| formula | symmetry | case | functional | remark | result | experiment |
|---|---|---|---|---|---|---|
| CuC2N2S2 | #2 | under biaxial strain of +2% in the (010) plane | PBE+D3(BJ) | - | V/N 17.3 Å^3/atom | unstrained CuC2N2S2 (P-1): volume = 17.25 Å³/atom (300 K, diffraction) |
| Ag3Cu2In | P-6m2 | - | PET-OMat-S (machine-learned potential) | - | V/N 17.0 Å^3/atom | - |
| W2Ta5C7 | #166 | +2.25% biaxial strain in (0001), no Poisson relaxation | r2SCAN | doubtful | strain energy 26.67 meV/atom | - |
| palladium | #225 | - | MS2 | - | V/N 14.6 Å^3/atom | volume = 14.75 Å³/atom (diffraction) |
| GaAg | #65 | with the lattice vectors of AgAl | PBE | - | density of states N(E) averaged over approximately EF ± 0.2 eV 0.294 states/eV per atom; average electron speed at the Fermi level 11.44 10⁵ m/s | - |
| Sn2YKO6 | #123 | - | PBEsol | - | bulk modulus B 159 GPa | - |
| ordered InSe0.75S0.25 | #156 | - | PBE | doubtful: it includes the strain energy of another functional's geometry | formation energy per atom -0.52 eV per atom | - |
| HfZr2SnO8 | I-4 | - | MACE-MPA-0+D3(BJ) (machine-learned potential) | - | minimum optical phonon frequency ω_min at the Γ point (imaginary modes negative) 19.43 cm-1 | - |
| TaPb2ScS6 | #225 | - | PBEsol | - | ρ 6.098 g/cc; average nearest-neighbor distance 2.599 angstrom; unit-cell edge length a 9.680 angstrom; average nearest-neighbor distance at the 2-coordinate S site 2.420 angstrom | - |
| dicesium tin hexaiodide double perovskite | - | under biaxial strain of +0.5% in the (110) plane | PBE+D3 | - | minimum optical phonon frequency ω_min at the Γ point (imaginary modes negative) 17.51 cm-1 | - |
| zinc monoxide | #194 | - | HSE06@PBE | - | calculated Eg (direct) 2.374 eV | ZnO (wurtzite, P63mc): band gap = 3.4 eV (300 K) |
| PbAsO3 | #225 | - | PBEsol | - | ρ 8.860 g/cc; average nearest-neighbor distance 2.081 angstrom; unit-cell edge length a 7.910 angstrom; average nearest-neighbor distance at the 6-coordinate As site 1.978 angstrom | - |